How well do first-principles methods describe CeNiSi2 (Cmcm)?

Band gap
- calculated, PBEsol: 0.00 eV
- calculated, r²SCAN: 0.00 eV
- calculated, PBE+rVV10L: 0.00 eV
- calculated, r2SCAN+rVV10: 0.00 eV
- calculated, PBE: 0.00 eV
- calculated, LDA: 0.00 eV
- measured: 0 eV (a metal, no gap)

Density
- calculated, r2SCAN+rVV10: 6.28 g/cm³
- calculated, PBE: 6.23 g/cm³
- calculated, r²SCAN: 6.25 g/cm³
- measured: 6.12 g/cm³ (CeNiSi2 type, X-ray density, X-ray diffraction)